Benchmark for VPd2 (Immm)

### Volume
| source | value | notes |
|---|---|---|
| rev-vdW-DF2 | 14.3 Å³/atom | calculated |
| vdW-DF3-opt2 | 14.14 Å³/atom | calculated |
| HSE06 | 13.98 Å³/atom | calculated |
| PET-MAD-S 1.6 (machine-learned potential) | 14.09 Å³/atom | calculated |
| PBEsol | 13.85 Å³/atom | calculated |
| HSE12s | 13.96 Å³/atom | calculated |
| r2SCAN | 14.43 Å³/atom | calculated |
| rMS-RPBEl | 14.1 Å³/atom | calculated |
| AM05 | 13.79 Å³/atom | calculated |
| optB88-vdW | 14.47 Å³/atom | calculated |
| HSEsol+SOC | 13.6 Å³/atom | calculated |
| LDA | 13.51 Å³/atom | calculated |
| PBE | 14.46 Å³/atom | calculated |
| SevenNet-l3i5 (machine-learned potential) | 14.54 Å³/atom | calculated |
| experiment | 14.18 Å³/atom | diffraction |